Simulation summary

AlGaB₂P₄ (Amm2, no. 38); HSE06 (remark: without LO-TO splitting); ω_max(Γ): 697 cm^-1
VFe4 (I4/mmm); r²SCAN (remark: doubtful; without LO-TO splitting); ω_max(Γ): 310 cm^-1
BaAg2SnS4 (I222); SevenNet-0 (machine-learned potential) (remark: without LO-TO splitting); ω_max(Γ): 300 cm^-1
SbSeCl (C2/m); r2SCAN+D3(BJ) (remark: without LO-TO splitting); ω_max(Γ): 230 cm^-1
Sr₃NF₃ (Pm3̄m, no. 221); LDA (remark: without LO-TO splitting); ω_max(Γ): 284 cm^-1
GeAs2Te4 (R-3m), -1.2% uniaxial strain along [1-100]; rVV10 (remark: without LO-TO splitting); ω_max(Γ): 181 cm^-1
CuBa₂O₂F₂ (I4/mmm, no. 139), +5.4% shear strain between [110] and [001]; SevenNet-l3i5 (machine-learned potential) (remark: doubtful: the differences between the cells may be largely numerical noise or rounding; without LO-TO splitting); ω_max(Γ): 468 cm^-1
Ir2CuGa (Fm-3m); HSE06 (remark: without LO-TO splitting); ω_max(Γ): 233 cm^-1
AlScPAs (R3m, no. 160); PBEsol (remark: without LO-TO splitting); ω_max(Γ): 415 cm^-1
SnCuScS₃ (P2₁/m, no. 11); PET-OMAD-S (machine-learned potential) (remark: without LO-TO splitting); ω_max(Γ): 305 cm^-1
Ir₂WNb (Pmmm, no. 47); SevenNet-0 (machine-learned potential) (remark: without LO-TO splitting); ω_max(Γ): 148 cm^-1
AuNi (P4/nmm, no. 129), at 6 GPa; EAM (force field) (remark: without LO-TO splitting); ω_max(Γ): 238 cm^-1
Pd2Ga3 (P-3m1), on the lattice of Pd2Al3; PBEsol (remark: without LO-TO splitting); ω_max(Γ): 230 cm^-1
Pt₃Ta (P4/mmm, no. 123); EAM (force field) (remark: doubtful: it relaxed to a cell whose proportions differ from the given one's by over 8%; without LO-TO splitting); ω_max(Γ): 151 cm^-1
Ag₂PtPd₅ (P2/m, no. 10); r²SCAN (remark: without LO-TO splitting); ω_max(Γ): 213 cm^-1
1T-SiTe₂; BEEF-vdW (remark: without LO-TO splitting); ω_max(Γ): 298 cm^-1
K₅H₄F (R3̄m, no. 166), +3.6% shear strain between [0001] and [11-20]; PBEsol (remark: without LO-TO splitting); ω_max(Γ): 792 cm^-1
InFeMn₂ (F4̄3m, no. 216); HSE06 (remark: not the ground state; without LO-TO splitting); ω_max(Γ): 199 cm^-1
rock-salt BaO (Fm-3m), at 8 GPa; PBEsol (remark: without LO-TO splitting); ω_max(Γ): 126 cm^-1; vs observed: BaO (Fm-3m) at ambient pressure: highest zone-centre phonon 146 cm⁻¹ (infrared TO mode)
Zn₂Co₃V (P4/mmm, no. 123); r²SCAN (remark: without LO-TO splitting); ω_max(Γ): 303 cm^-1
AuCs₃Br₂ (I4/mmm, no. 139); N12 (remark: without LO-TO splitting); ω_max(Γ): 71 cm^-1
Zn₆MgSe₆Te (R3m, no. 160); r²SCAN (remark: without LO-TO splitting); ω_max(Γ): 347 cm^-1
chalcopyrite SnCdP₂, +3% shear strain between [110] and [001]; r²SCAN (remark: without LO-TO splitting); ω_max(Γ): 346 cm^-1
GaTiSc₂C (P4/mmm, no. 123); PET-OMat-S (machine-learned potential) (remark: without LO-TO splitting); ω_max(Γ): 586 cm^-1
TiAu2 (P4/nmm); PET-MAD-S 1.6 (machine-learned potential) (remark: without LO-TO splitting); ω_max(Γ): 274 cm^-1
AgPd₂W (P4/mmm, no. 123); EAM (force field) (remark: without LO-TO splitting); ω_max(Γ): 187 cm^-1
Ag₃TaTi₄ (P4/mmm, no. 123); PBEsol (remark: without LO-TO splitting); ω_max(Γ): 232 cm^-1
Mo₃CrV₄ (Fmmm, no. 69); HSE06 (remark: without LO-TO splitting); ω_max(Γ): 315 cm^-1
CaSrBa₂S₄ (P2/m, no. 10); PET-OMAD-S (machine-learned potential) (remark: without LO-TO splitting); ω_max(Γ): 250 cm^-1
HfCo2Ga (Fm-3m); PBEsol (remark: without LO-TO splitting); ω_max(Γ): 218 cm^-1
MgSe (P4₂/mnm, no. 136), +1.6% biaxial strain in the (100) plane, other dimensions held; r²SCAN (remark: without LO-TO splitting); ω_max(Γ): 304 cm^-1
NbSiP (P4/nmm, no. 129), +3% shear strain between [001] and [110]; HSE06 (remark: without LO-TO splitting); ω_max(Γ): 474 cm^-1